First-principles data

At the SevenNet-l3i5 (machine-learned potential) level, cubic Ba2TaTiO6 [Fm-3m] (remark: without LO-TO splitting) shows a maximum zone-center phonon frequency (no LO-TO splitting) of 661 cm⁻¹.
At the SevenNet-0+D3(BJ) (machine-learned potential) level, trigonal BaSr2MgGe2O8 [P-3m1] (same cell size and shape as BaSr2MgSi2O8) (remark: without LO-TO splitting) shows a maximum zone-center phonon frequency (no LO-TO splitting) of 855 cm⁻¹.
According to PET-OMat-S (machine-learned potential), trigonal Ga3P2As [P3m1] (+0.75% axial strain in the [0001] direction) (remark: without LO-TO splitting) has a maximum zone-center phonon frequency (no LO-TO splitting) of 350 cm⁻¹.
According to GFN1-xTB (tight binding), w-boron nitride [P6_3mc] (biaxially strained by +1.5% in the (0001) plane, cell otherwise fixed) (remark: without LO-TO splitting) has a maximum zone-center phonon frequency (no LO-TO splitting) of 1016 cm⁻¹. As measured, unstrained BN (hexagonal, AA' stacking, P63/mmc) has a highest zone-centre phonon of 1367 cm⁻¹ (infrared spectroscopy).
According to DFT (PBE), rhombohedral LiGaSe2 (LGSe) [R3m] (under +2.4% shear between [1-100] and [0001]) (remark: without LO-TO splitting) has a maximum zone-center phonon frequency (no LO-TO splitting) of 406 cm⁻¹.
According to DFT (PBE), rhombohedral ordered Ta0.5Nb0.5C [R-3m] (remark: without LO-TO splitting) has a maximum zone-center phonon frequency (no LO-TO splitting) of 661 cm⁻¹.
According to Stillinger-Weber (force field), Cd2Zn2S3Se [Pmm2] (remark: without LO-TO splitting) has a maximum zone-center phonon frequency (no LO-TO splitting) of 445 cm⁻¹.
At the PET-OMAD-S (machine-learned potential) level, orthorhombic RhAuGe2 [Pmn2_1] (remark: without LO-TO splitting) shows a maximum zone-center phonon frequency (no LO-TO splitting) of 245 cm⁻¹.
At the optB86b-vdW level, rhombohedral Al2CS [R3m] (+2% axial strain in the [11-20] direction) (remark: without LO-TO splitting) shows a maximum zone-center phonon frequency (no LO-TO splitting) of 723 cm⁻¹.
According to DFT (LDA), a 2D sheet of MoS2 (molybdenum disulphide) (uniaxial ΔL/L_0 = +1.6% along the in-plane direction orthogonal to a shortest lattice vector) (remark: without LO-TO splitting) has a maximum zone-center phonon frequency (no LO-TO splitting) of 476 cm⁻¹.
According to DFT (PBEsol), rhombohedral ordered AlP0.5As0.5 [R3m] (+3% biaxial strain parallel to (0001)) (remark: without LO-TO splitting) has a maximum zone-center phonon frequency (no LO-TO splitting) of 408 cm⁻¹.
At the PET-MAD-S 1.6 (machine-learned potential) level, rhombohedral ordered Sn0.2Si0.8C [R3m] (remark: without LO-TO splitting) shows a maximum zone-center phonon frequency (no LO-TO splitting) of 932 cm⁻¹.
At the DFT (r2SCAN) level, wurtzite aluminum nitride [P6_3mc] (remark: without LO-TO splitting) shows a maximum zone-center phonon frequency (no LO-TO splitting) of 740 cm⁻¹. Measurements on AlN (F-43m) find a highest zone-centre phonon of 646 cm⁻¹ (film, infrared spectroscopic ellipsometry).
According to DFT (PBEsol), a sheet of MoSeTe (remark: without LO-TO splitting) has a maximum zone-center phonon frequency (no LO-TO splitting) of 327 cm⁻¹.
According to SevenNet-0 (machine-learned potential), antiperovskite Li3OF [Pm-3m] (remark: without LO-TO splitting) has a maximum zone-center phonon frequency (no LO-TO splitting) of 753 cm⁻¹.
According to PET-OMat-S (machine-learned potential), RhCu [Cmmm] (remark: without LO-TO splitting) has a maximum zone-center phonon frequency (no LO-TO splitting) of 245 cm⁻¹.